DFT results

| Compound | Space group | Method | Theoretical band gap [eV] | experiment |
|---|---|---|---|---|
| MgZn3Te4 | P-43m | HSE06 with spin-orbit coupling | 2.07 | MgZn3Te4 (alloy, F-43m): band gap 2.4 eV (UV-vis-NIR transmittance) |
| Ba6SrO7 | No. 148 | HSE06 hybrid DFT | 3.50 | - |
| CdInO(BO3) | Pnma | HSE06 hybrid DFT | 3.48 | - |
| PbBi2O4 | No. 1 | HSE06 hybrid DFT | 2.52 | - |
| Ag7BeCdIn23As16Se16 | No. 111 | HSEsol | 0.52 | - |
| Gd2VO2Se2 | No. 166 | HSE06 hybrid DFT | 2.59 | - |
| Zn15Ni13Co2O30(OH)2 | No. 8 | r²SCAN+U | 0.92 | - |
| NiAs-type magnesium telluride | No. 194 | SCAN | 1.28 | MgTe (F-43m): band gap 3.6 eV |
| Li6UHf2N6 | P-31m | HSE06 hybrid DFT | 0.97 | - |
| Ag6Al8S15 | No. 196 | HSE06 hybrid DFT | 2.51 | - |
| arsenic(V) oxide | No. 62 | HSE06 hybrid DFT | 2.98 | - |
| MgMoS4 | P-42m | HSE06 hybrid DFT | 1.25 | - |